Calculated properties

Crystal  Symmetry  System  Functional  Remark  Result  experimental value
Ni2CoRuSi8  P4/mmm, #123  neutral Co self-interstitial, 24-site supercell, all Δμ = 0 relative to the elemental phases  r²SCAN  doubtful: it includes the strain energy of another functional's geometry  ΔEf -0.25 eV  -
PdNa2C2  P-3m1, #164  substitutional Ga on the C site, ε_biaxial = -2%, strain plane (0001) in the ordered-cell basis, doping level 1/12  SCAN  -  net magnetic moment of the simulation cell (spin only) 1 μB; largest on-site spin moment 0.264 μB  -
fluorite-type strontium dichloride  -  (110) face, slab thickness = 7.3 Å  GGA-PBEsol  -  theoretical energy gap 4.41 eV  bulk SrCl2 (Fm-3m): band gap 7.5 eV (Cl K and L2)
SbTaS2Se2  P-6m2, #187  -  PBE+D3(BJ)  -  C33 48.21 GPa; C44 5.27 GPa  -
Ga6P3SbAs2  C2  -  GGA-PBE  -  average distance d_avg from Sb to the 4 nearest atoms 2.610 Å; average distance d_avg from As to the 4 nearest atoms 2.472 Å  -
rock-salt yttrium(III) nitride  -  (110) face, slab thickness = 6.9 Å  r²SCAN  -  mean nearest-neighbour distance 2.232 Å; slab thickness between the outermost nuclei 4.972 Å; smallest interatomic separation 2.224 Å  -
cadmium dichloride  R-3m, #166  nanosheet, 1-layer-thick film  DFT-LDA  doubtful: it includes the strain energy of another functional's geometry  ΔHf -1.21 eV/atom  -
GaAl3ZnCdO8  R3m, #160  -  DFT-LDA  -  mh* (harmonic average over directions) 1.029 m_0; mixing energy relative to CdZnGa4O8 and CdZnAl4O8 in the F-43m structure 4.008 meV/atom  -
cubic lanthanum oxide fluoride  F-43m, #216  (110) face, slab thickness = 10.2 Å  GGA-PBEsol  -  electron affinity χ 1.06 eV  -
Ge2BiSb3Te8  Pm, #6  nanosheet, 2 ML  rev-vdW-DF2  doubtful  vacuum work function 5.35 eV  -
PtSnSSe3  P3m1, #156  neutral S vacancy, 24-site supercell, all Δμ = 0 relative to the elemental phases  PET-OMat-S (machine-learned potential)  doubtful: it includes the strain energy of another functional's geometry  ΔEf 1.20 eV  -
ScIn2N3  Cmc2_1, #36  neutral In vacancy (site 1 of 2), supercell size: 24 atoms  HSEsol  doubtful  theoretical width of the largest electronic gap close to EF 0.829 eV  -
Co  Fd-3m  (001) surface, 6.0 Å film  GGA-PBEsol  -  vacuum work function 3.49 eV  Co (P63/mmc): work function 5 eV (UPS)
bismuth oxyselenide  I4/mmm, #139  -  DFT-LDA  -  theoretical energy gap 0.48 eV  -
TiHf3S8  P2/m, #10  nanosheet, 1-layer-thick film  HSE  -  theoretical energy gap 1.64 eV  -
PbI2  P63mc  -  PBE+D3(BJ)  -  mean atomic volume 41.9 Å³/atom  PbI2 (R-3m): volume 41.84 Å³/atom (diffraction)
Mo6W  C2/m, #12  -  GGA-PBEsol  -  smallest interatomic separation 2.710 Å  -
orthorhombic zinc silicon nitride  -  (010) face, slab thickness = 15.6 Å  GGA-PBEsol  -  specific surface energy 2.18 J/m²  -
silver cobaltite  R-3m, #166  neutral Co antisite on the Ag site, 28-site supercell, all Δμ = 0 relative to the elemental phases  GGA-PBEsol  -  ΔEf 0.75 eV  -
CdCl2-type CoCl2  R-3m  sheet, 1 layer  rVV10  -  total magnetic moment per atom 1.00 μB/atom  -
NiCoSi2  Pmn2_1, #31  (100) face, slab thickness = 4.7 Å  PET-OMat-S (machine-learned potential)  -  specific surface energy 1.89 J/m²  -
AlGaIn2O6  Cm, #8  substitutional Zn on the In site (4-fold site), 1 in every 6 substituted  r²SCAN  -  net magnetic moment of the simulation cell (spin only) 1 μB; largest on-site spin moment 0.138 μB  -
Ge3Si3N8  P-6, #174  substitutional Sb on the Si site, 1 in every 6 substituted  SevenNet-l3i5 (machine-learned potential)  -  substitutional energy 4.97 eV  -
Ga2NP  R3m  S substituting for P, 1 in 7  PET-MAD-S 1.6 (machine-learned potential)  -  substitutional energy -0.92 eV  -
Zr3LaSi4  Pm, #6  substitutional Nb on the Zr site (site 2 of 3), with 16.7% niobium and -0.75% equibiaxial strain parallel to (001) in the ordered crystal's frame  WC  -  electronic density of states near the Fermi level (within about 0.4 eV) 0.440 states/eV per atom  -
orthorhombic germanium(II) sulfide  Pnma, #62  nanosheet, 4 ML  rev-vdW-DF2  -  mean nearest-neighbour distance 2.449 Å; out-of-plane distance between the outermost atoms 18.42 Å; average interlayer distance d 5.267 Å  -
lithium metatantalate  P4mm, #99  -  GGA-PBEsol  -  length of lattice vector a 3.927 Å; unit cell dimension c 3.997 Å; ρ_calc 6.356 g/cm^3; mean nearest-neighbour distance 1.950 Å; average distance d_avg from Ta to the 5 nearest atoms 1.953 Å  LiTaO3 (R3c): density 7450 kg/m³, or 7.45 g/cm³ (single crystal, trigonal 3m)
AlBP2  P-4m2, #115  -  GGA-PBEsol  -  mean atomic volume 15.7 Å³/atom  -
SnC  Fm-3m  Ga substituting for Sn, 1 in 16  GGA-PBE  doubtful  electronic density of states near the Fermi level (within about 0.4 eV) 0.393 states/eV per atom  -
ScIn3AlN5  R3m  O substituting for N (site 5 of 5), 1 in 15  GGA-PBEsol  -  length of lattice vector a 3.430 Å; unit cell dimension c 42.24 Å; mean distance between the dopant and its 4 nearest neighbours 2.168 Å; change in cell volume per atom 0.925 %  -
wurtzite indium monoantimonide  -  (11-20) face, slab thickness = 4.6 Å  DFT-LDA  -  electron affinity χ 3.75 eV  InSb (zincblende, F-43m): electron affinity 4.59 eV (298 K)
MgZnO2  -  (110) film, about 8 Å thick ({100} on the underlying cubic axes), with Ge for the outermost Zn  PBE0@PBE  -  electron affinity χ 1.78 eV  -